DFT results

trigonal Cd3 S1 Se1 Te1 in P3m1 by r²SCAN+rVV10 -> volume per atom 29.2 Å^3/atom
tetragonal Sn1 Te20 Zn19 in I-4 by r²SCAN+rVV10 -> volume per atom 28.9 Å^3/atom
tetragonal Hf3 La2 N1 Te2 in I4/mmm by r2SCAN -> volume per atom 24.7 Å^3/atom
tetragonal Nb29 O31 Ta1 in P4, neutral V_O defect, O-rich regime by r2SCAN -> energy of formation 0.72 eV
cubic Al1 Br3 Y3 in Pm-3m by r²SCAN+rVV10 -> incompressibility 52 GPa
orthorhombic B6 Fe1 Ti1 in Pmn2_1 by r2SCAN -> density ρ 4.55 g/cm3, formation energy ΔEcp relative to the most competing phases 46 meV per atom, atomisation energy per atom 6.25 eV/atom, total density of states (TDOS) at EF 0.12 per eV per atom
monoclinic B4 C4 Li2 Mg1 in P2_1/m by HSE06 -> calculated band gap 1.37 eV
orthorhombic Al1 C1 N1 Si1 in Pmc2_1 by derived from a search for surface states (r²SCAN) (remark: may differ on a face or cut of like energy) -> surface-to-bulk band gap ratio (semilocal DFT) 57 %
orthorhombic ordered K0.75Li0.25Si in Pnma by HSE06 -> calculated band gap 2.00 eV
rhombohedral Ce1 Hf1 N2 in R-3m by r2SCAN (remark: the magnetic order is undecided) -> maximum local moment m_max 0.31 μ_B, net magnetization 0.00 T, magnitude of the spin polarisation of the Fermi-level density of states 0.00 %, ferromagnetic stabilization energy relative to the lowest competing magnetic order -3 meV per magnetic atom
hexagonal Ag1 B6 N6 O6 Ti12 in P-62m by r2SCAN -> E_form -1.94 eV/atom
orthorhombic Ga3 O5 Rb1 in Pmma, (211) facet by r2SCAN -> surface energy γ 1.08 J/m^2
LaZr2CN2 in P-3m1, (0001) surface by r2SCAN -> electron work function 2.86 eV
Ca3PbSn4O12 in Pm by r2SCAN -> volume per atom 12.7 Å^3/atom
monoclinic He1 La2 P4 Ru4 in Pm, NSP calculation by r2SCAN -> density ρ 6.86 g/cm3, atomisation energy per atom 5.19 eV/atom, total density of states (TDOS) at EF 0.306 per eV per atom
trigonal Ca3 O1 in P-3m1, (0001) facet by r2SCAN -> surface energy γ 0.70 J/m^2
Ga4SnSe7 in Pc by r²SCAN+rVV10 -> magnetic moment 0.00 μ_B/atom
monoclinic Eu1 O4 Sb1 in P2_1/c by HSE06 -> calculated band gap 3.54 eV
cubic O1 Ti3 Zn2 in P4_132, (221) facet by r2SCAN -> E_ads(H) from r2SCAN -1.36 eV
pyrochlore Gd2Hf2O7, ion: Cu, by: interstitial, directions: 1 by r²SCAN (on a learned potential's structures, which DFT didn't relax again where its forces were small, with any size correction from that potential's own relaxations) (remark: here with no correction for the supercell's size) -> interstitial Cu migration barrier along the lowest-energy path 1.40 eV
Cu2SnS3 in Cc by r2SCAN -> E_form -0.42 eV/atom; vs expt.: formation enthalpy = -264 kJ/mol (from its formation enthalpy from sulphides)
wolframite-type GaTaO4, (010) facet by r2SCAN -> ionization energy 7.65 eV
monoclinic Co2 Ni8 Pt5 in C2/m by r2SCAN -> shear modulus G 88 GPa, E-modulus 231 GPa
PdPtInPb in Cmcm, (151) surface by r2SCAN -> surface energy γ 0.75 J/m^2
hexagonal O19 V7 Y1 in P6_3mc by r2SCAN -> magnetic moment 0.00 μ_B/atom
monoclinic Gd1 Li1 Mg5 O12 Sr5 in P2_1/m by r2SCAN -> incompressibility 112 GPa
tetragonal F1 I2 La1 in I4/m, (110) facet by r²SCAN+rVV10 -> surface energy γ 0.07 J/m^2
rhombohedral Ce1 N2 Pm1 in R-3m by r2SCAN -> density ρ 7.90 g/cm3, formation energy ΔEcp relative to the most competing phases -1 meV per atom, total density of states (TDOS) at EF 0.49 per eV per atom
monoclinic Hf9 S24 Sc4 in C2/m by r²SCAN+rVV10 -> incompressibility 42 GPa
tetragonal Ge1 S1 Y1 in P4/nmm by r²SCAN+rVV10 -> volume per atom 20.7 Å^3/atom
rhombohedral Au1 Rb3 Se2 in R-3c, (10-10) facet by r²SCAN+rVV10 -> surface energy γ 0.35 J/m^2
NaCrTiO4 in Pmmn by r2SCAN -> density ρ 3.71 g/cm3, formation energy ΔEcp relative to the most competing phases 21 meV per atom, atomisation energy per atom 5.67 eV/atom